DFT results

| Crystal | Space group | Case | measured | Functional | Remark | Volume per atom [Å³/atom] |
|---|---|---|---|---|---|---|
| Mg2HfSbO6 | R3 | - | - | rMS-RPBEl | - | 11.9 |
| Ta2NbGa2 | No. 127 | - | - | DFT-PBEsol | - | 16.3 |
| In2GaTeSe2 | No. 8 | -1% strain applied along the [100] axis | - | PET-OMat-S+D3(BJ) (machine-learned potential) | - | 29.4 |
| Ta4AlSn | No. 97 | - | - | r2SCAN+SOC | - | 18.2 |
| ordered HgS0.5Te0.5 | No. 122 | - | - | DFT-PBEsol | - | 29.7 |
| HfN | No. 194 | -1.5% strain applied along the [0001] axis | unstrained HfN (Fm-3m): volume 11.53 Å³/atom (diffraction) | DFT-HSE06 | - | 11.5 |
| YS2 | No. 12 | - | - | r2SCAN+D3(BJ) | - | 22.6 |
| CdI2-type HfS2 | - | - | - | HSE06+D3 | - | 22.7 |
| A15 V3Au | - | +1% strain applied along the [001] axis | unstrained V3Au (Pm-3m): volume 15.57 Å³/atom (diffraction) | DFT-PBEsol | - | 14.0 |
| C14 TaCo2 | - | +1% (0001) biaxial strain | unstrained TaCo2 (Fd-3m): volume 12.59 Å³/atom (diffraction) | EAM (force field) | - | 13.2 |
| C18H8N4S2 | No. 12 | - | - | rVV10 | - | 10.5 |
| C10H2F4O2S | No. 2 | 1 GPa | C10H2F4O2S (P-1) at ambient pressure: volume 11.88 Å³/atom (120 K, diffraction) | rVV10 | - | 10.9 |
| ordered Hg0.75Zn0.25Se | No. 38 | +0.5% (100) biaxial strain | - | DFT-r2SCAN | - | 27.9 |
| Ga5Sb3N7As | No. 156 | - | - | rVV10 | - | 16.4 |
| SmAu2Ge2 | No. 139 | - | - | DFT-PBEsol | - | 20.1 |
| NbSi | No. 216 | - | - | MACE-MPA-0 (machine-learned potential) | - | 24.3 |
| Ti5RuFe4 | P4/mmm | - | - | DFT-PBEsol | - | 12.7 |
| PtAu2AgIn2 | R3m | at 1.5 GPa | - | DFT-PBEsol | - | 20.5 |
| 1T-TaS2 | - | - | TaS2 (Fmm2): volume 35.06 Å³/atom (diffraction) | optB88-vdW | - | 19.6 |
| ordered Hf0.5Ti0.5Pd2 | No. 65 | - | - | PET-OMat-S (machine-learned potential) | - | 16.4 |
| Cd6ZnTe7 | No. 160 | - | - | MACE-MPA-0 (machine-learned potential) | - | 35.8 |
| Mn13Co2 | No. 12 | - | - | DFT-r2SCAN | doubtful | 13.6 |
| NbV5 | No. 164 | +2% strain applied along the [0001] axis | - | MACE-MPA-0 (machine-learned potential) | - | 14.2 |
| Li10SiP2S12 | No. 105 | - | - | DFT-r2SCAN | - | 19.2 |
| tetragonal perovskite SrMoO3 | - | - | - | DFT-PBEsol | - | 12.4 |
| ordered Sn0.75Si0.25 | No. 44 | - | - | OFR2 | - | 30.4 |
| Sc2TiO | P63/mmc | +2% biaxial strain in the (0001) plane | - | DFT-r2SCAN | - | 16.6 |
| WRu2Ga | No. 123 | - | - | DFT-PBEsol | - | 13.9 |
| Ba2La2O5 | No. 123 | - | - | MACE-MPA-0 (machine-learned potential) | - | 20.8 |
| Sc6TeO4 | No. 12 | - | - | DFT-r2SCAN | - | 14.6 |
| Sc3Pd4Zn2 | C2/m | - | - | TM | doubtful: the cell isn't fully relaxed | 16.6 |
| Y3CoC4 | No. 12 | - | - | r2SCAN+rVV10 | - | 14.3 |